DFT results

Ti2TaSi3 in P2/m, (100) face, 8.4 Å thin film; HSE06; work function Φ 3.61 eV
GaK in Pnma, (001) face, 12.7 Å thin film; r2SCAN; work function Φ 2.36 eV
Ga2Mg2Ca2Sr in R-3m, (11-20) face, 4.8 Å thin film; r2SCAN+SOC; work function Φ 2.96 eV
Ni3PtSc4 in R-3m, (11-20) face, 11.2 Å thin film; HSE06; work function Φ 3.55 eV
AgNbTaS4 in P3m1, nanosheet, 2L; r2SCAN+D3(BJ) (remark: doubtful); work function Φ 5.96 eV
Ag6Au2Mn in C2/m, (001) face, 12.1 Å thin film; HSE06; work function Φ 4.19 eV
CuMn4S8 in F-43m, (001) face, 9.2 Å thin film; WC (remark: not the ground state); work function Φ 5.34 eV
PtIrCa4 in C2/c, (001) face, 5.2 Å thin film; MS-PBEl; work function Φ 2.36 eV
Al in P4_132, (001) face, 10.4 Å thin film; r2SCAN+D4; work function Φ 4.10 eV; vs experiment: Al (fcc, Fm-3m): work function 4.41 eV ((001) face)
Sn4AgNi2 in R-3m, (0001) face, 8.8 Å thin film; PBEsol; work function Φ 4.18 eV
GaRh3Sc2 in P-3m1, (10-10) face, 11.4 Å thin film; rMS-RPBEl; work function Φ 3.63 eV
Pt in I4/mmm, (110) face, 16.6 Å thin film; OFR2; work function Φ 5.54 eV; vs experiment: Pt (Fm-3m): work function 5.4 eV ((110) face)
Ga3Co2RhZr3, slab model of the (10-10) surface, thickness t ≈ 12 Å (ordered-cell indices), Mn substitution at the outermost Co sites; PBEsol; work function Φ 4.00 eV
Ga3RuY3Ge2 in P-62m, (10-10) face, 17.9 Å thin film; LDA; work function Φ 3.38 eV
WMoCr in P4/nmm, (100) surface, 9.1 Å film; LDA; work function Φ 4.39 eV
RhIrW2 in P4/mmm, (110) face, 7.7 Å thin film; r2SCAN; work function Φ 4.76 eV